crystal & space group & system & experiment & theory & remark & result \\
\hline
Mg3NiPd2 intermetallic & P4/mmm, tetragonal & - & - & r2SCAN meta-GGA & - & lattice constant a 3.040 Å; lattice constant c 9.757 Å; density 6.342 g/cm³; mean distance to the nearest neighbour 2.681 Å; mean distance from Ni to its 12 nearest neighbours 2.771 Å \\
MoWS3Se & Cm, monoclinic & - & - & r²SCAN+D3(BJ) & - & lattice constant a 12.68 Å; lattice constant b 3.205 Å; lattice constant c 5.544 Å; density 6.776 g/cm³; mean distance to the nearest neighbour 2.418 Å; mean distance from W to its 6 nearest neighbours 2.441 Å \\
ScTl2InCl6 (scandium thallium indium chloride) & R3, rhombohedral & - & - & GGA-PBEsol & - & lattice constant a 7.556 Å; density 4.253 g/cm³; mean distance to the nearest neighbour 2.669 Å \\
Sc2ZrN3 (scandium zirconium nitride) & Immm, orthorhombic & -1.5% uniaxial strain along [010] & - & r2SCAN meta-GGA & - & lattice constant a 3.212 Å; lattice constant b 4.449 Å; lattice constant c 9.635 Å; density 5.383 g/cm³; mean distance to the nearest neighbour 2.224 Å; shortest distance from N to its first shell of neighbours 2.224 Å \\
Sn7Ge4Si & P3m1, trigonal & +2.4% biaxial strain in the (0001) plane & - & r2SCAN meta-GGA & - & lattice constant a 4.478 Å; lattice constant c 21.27 Å; density 5.168 g/cm³; mean distance to the nearest neighbour 2.674 Å; shortest distance from Sn to its first shell of neighbours 2.616 Å; longest distance from Sn to its first shell of neighbours 2.822 Å \\
Ba2SrO3 (barium strontium oxide) & Immm, orthorhombic & - & - & HSE06 hybrid DFT & - & lattice constant a 3.811 Å; lattice constant b 5.411 Å; lattice constant c 11.53 Å; density 5.729 g/cm³; mean distance to the nearest neighbour 2.654 Å \\
HgTe (mercury telluride) & P42/mnm, tetragonal & +1% biaxial strain in the (001) plane & unstrained HgTe (F-43m): density = 8.17 g/cm³ & r2SCAN meta-GGA & - & lattice constant a 8.120 Å; lattice constant c 4.608 Å; density 7.176 g/cm³; mean distance to the nearest neighbour 2.820 Å; shortest distance from Te to its first shell of neighbours 2.820 Å; longest distance from Te to its first shell of neighbours 2.910 Å \\
BClBrI & P21/m, monoclinic & at 1 GPa & - & HSE06+D3 & - & lattice constant a 6.420 Å; lattice constant b 6.833 Å; lattice constant c 6.433 Å; density 3.387 g/cm³; mean distance to the nearest neighbour 1.863 Å; shortest distance from B to its first shell of neighbours 1.726 Å \\
Zr3S3Se2Te & Cm, monoclinic & -1.5% biaxial strain in the (001) plane & - & r²SCAN+D3(BJ) & - & lattice constant a 19.20 Å; lattice constant b 3.705 Å; lattice constant c 6.297 Å; density 4.864 g/cm³; mean distance to the nearest neighbour 2.605 Å; shortest distance from Se to its first shell of neighbours 2.652 Å \\
PtCaSiGe2 & I4mm, tetragonal & -1.2% biaxial strain in the (110) plane & - & r2SCAN meta-GGA & - & lattice constant a 4.385 Å; lattice constant c 9.794 Å; density 7.208 g/cm³; mean distance to the nearest neighbour 2.571 Å; shortest distance from Pt to its first shell of neighbours 2.318 Å; longest distance from Pt to its first shell of neighbours 2.499 Å \\
SrAg5 intermetallic & P6/mmm, hexagonal & +1.5% biaxial strain in the (11-20) plane & unstrained SrAg5 (P6/mmm): a = 5.675, c = 4.619 Å (diffraction); unstrained SrAg5 (hexagonal, P6/mmm): density = 8.16 g/cm³ & r2SCAN meta-GGA & - & lattice constant a 5.730 Å; lattice constant c 4.697 Å; density 7.923 g/cm³; mean distance to the nearest neighbour 2.905 Å; shortest distance from Ag to its first shell of neighbours 2.797 Å; longest distance from Ag to its first shell of neighbours 2.888 Å \\
MgY2 intermetallic & P4/mmm, tetragonal & - & - & r2SCAN meta-GGA & - & lattice constant a 3.732 Å; lattice constant c 12.83 Å; density 3.757 g/cm³; mean distance to the nearest neighbour 3.344 Å \\
H2HgNCl & Pmma, orthorhombic & -0.5% uniaxial strain along [010] & unstrained H2HgNCl (phase not stated): density = 5.38 g/cm³ (298 K) & HSE06+D3 & - & lattice constant a 6.794 Å; lattice constant b 4.363 Å; lattice constant c 5.089 Å; density 5.549 g/cm³; mean distance to the nearest neighbour 1.488 Å; shortest distance from Hg to its first shell of neighbours 2.086 Å \\
ScZrCo2 intermetallic & Cmmm, orthorhombic & - & - & r2SCAN meta-GGA & - & lattice constant a 4.495 Å; lattice constant b 4.494 Å; density 6.554 g/cm³; mean distance to the nearest neighbour 2.743 Å; mean distance from Zr to its 8 nearest neighbours 2.731 Å \\
Ta3NbRh4In2 intermetallic & Amm2, orthorhombic & - & - & r2SCAN meta-GGA & - & lattice constant a 4.454 Å; lattice constant b 4.455 Å; lattice constant c 17.04 Å; density 12.54 g/cm³; mean distance to the nearest neighbour 2.710 Å; shortest distance from Nb to its first shell of neighbours 2.675 Å \\
NaAg3ZrSe4 & P-43m & -1% biaxial strain in the (111) plane & - & r2SCAN meta-GGA & - & lattice constant a 6.300 Å; density 5.006 g/cm³; mean distance to the nearest neighbour 2.634 Å; shortest distance from Se to its first shell of neighbours 2.558 Å; longest distance from Se to its first shell of neighbours 2.900 Å; strain normal to the (111) plane 1.313 % \\
Pb3SnSe4 (lead tin selenide) & R-3m, rhombohedral & -2% biaxial strain in the (0001) plane & - & r2SCAN meta-GGA & - & lattice constant a 4.253 Å; lattice constant c 43.42 Å; density 7.734 g/cm³; mean distance to the nearest neighbour 3.040 Å; shortest distance from Sn to its first shell of neighbours 3.002 Å; longest distance from Sn to its first shell of neighbours 3.002 Å \\
anhydrite (CaSO4) & Cmcm & - & a = 6.993, b = 6.241, c = 7.001 Å (diffraction, on the paper's own axes), density = 2.9 g/cm³ (anhydrite, specific gravity) & r2SCAN meta-GGA & - & lattice constant a 7.006 Å; lattice constant b 6.204 Å; lattice constant c 7.011 Å; density 2.967 g/cm³; mean distance to the nearest neighbour 1.624 Å \\
Ta2VMnCo2 intermetallic & C2/m, monoclinic & - & - & r2SCAN meta-GGA & doubtful & lattice constant a 8.262 Å; lattice constant b 4.942 Å; lattice constant c 4.766 Å; density 12.09 g/cm³; mean distance to the nearest neighbour 2.528 Å; β of the conventional cell 124.3 ° \\
Na2K4AsP & P-6m2, hexagonal & - & - & r2SCAN meta-GGA & - & lattice constant a 5.267 Å; lattice constant c 10.41 Å; density 2.046 g/cm³; mean distance to the nearest neighbour 3.229 Å \\
Au3Ag intermetallic & Pmm2, orthorhombic & - & - & GGA-PBEsol & - & lattice constant a 2.821 Å; lattice constant b 4.774 Å; lattice constant c 5.030 Å; density 17.13 g/cm³; mean distance to the nearest neighbour 2.821 Å; mean distance from Au to its 12 nearest neighbours 2.884 Å \\
VPd3 intermetallic & Pm-3m, cubic & +2.25% uniaxial strain along [111] & - & r2SCAN meta-GGA & not the ground state & lattice constant a 3.894 Å; density 10.41 g/cm³; mean distance to the nearest neighbour 2.729 Å; shortest distance from Pd to its first shell of neighbours 2.729 Å; longest distance from Pd to its first shell of neighbours 2.779 Å; mean transverse strain -0.454 % \\
Mo3WSSe7 & P3m1, trigonal & at 4.5 GPa & - & r²SCAN+D3(BJ) & - & lattice constant a 3.240 Å; lattice constant c 24.70 Å; density 7.815 g/cm³; mean distance to the nearest neighbour 2.489 Å; shortest distance from S to its first shell of neighbours 2.403 Å; longest distance from S to its first shell of neighbours 2.403 Å \\
1T-TiSe2 & - & - & a = 3.53 Å (hexagonal), density = 5.26 g/cm³ (hexagonal) & r²SCAN+D3(BJ) & - & lattice constant a 3.531 Å; lattice constant c 6.055 Å; density 5.226 g/cm³; mean distance to the nearest neighbour 2.545 Å; mean distance from Se to its 3 nearest neighbours 2.545 Å \\